Calculated properties

[GW (G₀W₀@PBE)] AlSb (space group F-43m): theoretical VBM–CBM gap = 1.7 eV; vs experiment: band gap = 1.6 eV (300 K)
[AM05] Hf4Ta3 (space group Imm2), P = 6 GPa: theoretical VBM–CBM gap = 0.0 eV
[revTPSS] hcp ruthenium, P = 4 GPa: theoretical VBM–CBM gap = 0.0 eV; vs experiment: Ru (P63/mmc) at ambient pressure: band gap = 0 eV (a metal, no gap)
[PBE+U] SrPbTi2O6 (space group I-42m), with the lattice vectors of SrCaTi2O6: theoretical VBM–CBM gap = 2.2 eV; vs experiment: Pb0.5Sr0.5TiO3 (alloy): optical gap = 3.55 eV (film)